Computed values

- Hf4TiSnS12, nanosheet: SCAN calculated smallest direct gap 0.767 eV
- cubic Ca3SiS (space group Pm-3m): PET-OMAD-S (machine-learned potential) shear modulus (Hill average) 31.19 GPa, Young's modulus (Hill average) 76.11 GPa, elastic constant C11 125.1 GPa, elastic constant C12 5.44 GPa, elastic constant C44 19.53 GPa
- WC-type TaN, biaxial ε∥ = -1%, (0001) plane: LAK density of states within about 0.2 eV of the Fermi level 0.022 states/eV per atom, energy relative to the unstrained cell 5.935 meV/atom, mean in-plane stress, positive in tension -8.527 GPa
- monoclinic PdNi3Si4 (space group Pm), biaxial ε∥ = +0.75%, (001) plane: WC density of states within about 0.2 eV of the Fermi level 0.257 states/eV per atom
- tetragonal LaYAl2O6 (space group I-42m), at a pressure of 8 GPa: GGA-PBEsol lattice constant a 5.197 Å, lattice constant c 7.484 Å, density 6.206 g/cm³, mean distance to the nearest neighbour 1.975 Å, shortest distance from Y to its first shell of neighbours 2.302 Å, longest distance from Y to its first shell of neighbours 2.302 Å
- monoclinic AlB5N4Sb2 (space group Cm): GGA-PBEsol formation energy -0.34 eV per atom
- Ti3Cr3C2N4 (space group P3m1): TPSS spin polarisation near the Fermi level 21.60 %
- rhombohedral Ge2SnN4 (space group R3m): GGA-PBEsol (remark: doubtful: it includes the strain energy of another functional's geometry) formation energy 0.00 eV per atom
- rhombohedral Li2NbBiO6 (space group R-3), uniaxially strained by +1.5% along [0001], zero transverse strain: GGA-PBEsol calculated smallest direct gap 1.661 eV
- Re2S3Te (space group Pmn21): rev-vdW-DF2 volume 19.6 Å³ per atom
- orthorhombic CoNiF4 (space group Cmmm), biaxial ε∥ = +2.4%, (001) plane: MACE-MPA-0 (machine-learned potential) volume 12.2 Å³ per atom
- Sr2MgWO6 (space group I4/m), at 20 GPa: mBJ (remark: doubtful) hole mass (harmonic mean over directions) 2.259 m_e
- HfAuGa (space group P-6m2), +3% biaxial strain in the (0001) plane: vdW-DF-C09 density of states within about 0.2 eV of the Fermi level 0.465 states/eV per atom, energy relative to the unstrained cell 29.50 meV/atom, mean in-plane stress, positive in tension 8.168 GPa
- HfMoN2 (space group P-3m1): PET-OMAD-S (machine-learned potential) lowest optical phonon at the zone centre (negative if imaginary) 133.7 cm⁻¹
- tetragonal BaMg2Pb2 (space group P4/nmm), +1.5% (001) biaxial strain, out-of-plane dimension fixed: AM05 (remark: doubtful) density of states within about 0.2 eV of the Fermi level 0.277 states/eV per atom
- wurtzite ZnS (space group P63mc), +1.2% biaxial strain in the (0001) plane: MACE-MPA-0 (machine-learned potential) energy relative to the unstrained cell 2.587 meV/atom, mean in-plane stress, positive in tension 1.670 GPa
- trigonal ordered Zr0.5Ti0.5O2 (space group P-3m1): PBE+D3(BJ) shear modulus (Hill average) 37.73 GPa, Young's modulus (Hill average) 96.10 GPa, elastic constant C11 335.8 GPa, elastic constant C12 93.19 GPa, elastic constant C13 9.97 GPa; vs experiment: Zr0.5Ti0.5O2 (alloy, Pbcn): Young's modulus 161 GPa (impulse excitation on ceramics of several porosities)
- NaZnBO3 (space group C2/c): r²SCAN electron effective mass 0.46 electron masses
- TaNbCo6 (space group P4/mmm), +2.25% shear strain between [110] and [001]: GGA-PBE (remark: doubtful: the differences between the cells may be largely numerical noise or rounding) density of states within about 0.2 eV of the Fermi level 1.028 states/eV per atom
- monoclinic YInAl2N4 (space group Cm): HSE06@PBE calculated smallest direct gap 2.854 eV
- tetragonal HfSiS (space group P4/nmm), with the lattice vectors of HfSiSe: r²SCAN+rVV10 lowest optical phonon at the zone centre (negative if imaginary) 92.25 cm⁻¹
- monoclinic BiS2 (space group C2/m): HSE06@PBE calculated band gap 1.67 eV; vs experiment: optical gap 1.1 eV (at an unstated temperature, by UV-Vis-NIR spectroscopy)
- LaBiAl2O6 (space group I-42m), at 1.5 GPa: GGA-PBE volume 11.0 Å³ per atom
- tetragonal CSi9 (space group I-4m2): MACE-MPA-0 (machine-learned potential) bulk modulus 88 GPa
- TiCo6Ge6 (space group P6/mmm): GGA-PBE density of states within about 0.4 eV of the Fermi level 0.819 states/eV per atom
- Ga2BP3 (space group Imm2), at 10 GPa: PBE0@PBE calculated smallest direct gap 2.471 eV
- cubic Co22TlC6 (space group Fm-3m): GGA-PBE calculated gap between filled and empty bands at the mesh's k-points, which can be wider than the band gap (0 if under 0.1 eV) 0.00 eV
- Si2CO2 (space group I-4m2): r²SCANh calculated smallest direct gap 4.079 eV
- orthorhombic ScB3N4 (space group Imm2), at a pressure of 3 GPa: rev-vdW-DF2 density of states within about 0.2 eV of the Fermi level 0.206 states/eV per atom
- cubic Ba2LiOsO6 (space group Fm-3m), biaxial ε∥ = -0.75%, (111) plane: GGA-PBEsol (remark: doubtful: the smearing may have much effect on the result) magnetic moment 0.00 μB per atom
- monoclinic Ti2ZrMoSi4 (space group Pm): r²SCAN+rVV10 density of states within about 0.2 eV of the Fermi level 0.508 states/eV per atom
- rock-salt CdSe, Pnma starting geometry: LDA (VWN) (remark: doubtful: it includes the strain energy of another functional's geometry) energy relative to the rocksalt structure 0.14 meV/atom